Compound	Symmetry	Method	Remark	Result	lab value
CrB-type scandium monosilicide	-	PBE	-	cell parameter along the b axis 9.910 Å; lattice constant c 3.669 Å	a = 3.988, b = 9.882, c = 3.659 Å (powder, experimental cell quoted from ICSD 42946, on the paper's own axes)
BiAgP2S6	P-1, #2	HSE06	it relaxed far from the starting structure	cell parameter along the b axis 7.658 Å; lattice constant c 10.004 Å; angle between the b and c axes 96.68 degrees; angle between the a and c axes 88.97 degrees; unit cell angle ∠(a, b) 97.45 degrees	a = 6.383, b = 7.144, c = 9.537 Å (single crystal, 298 K, single-crystal X-ray diffraction, on the paper's own axes)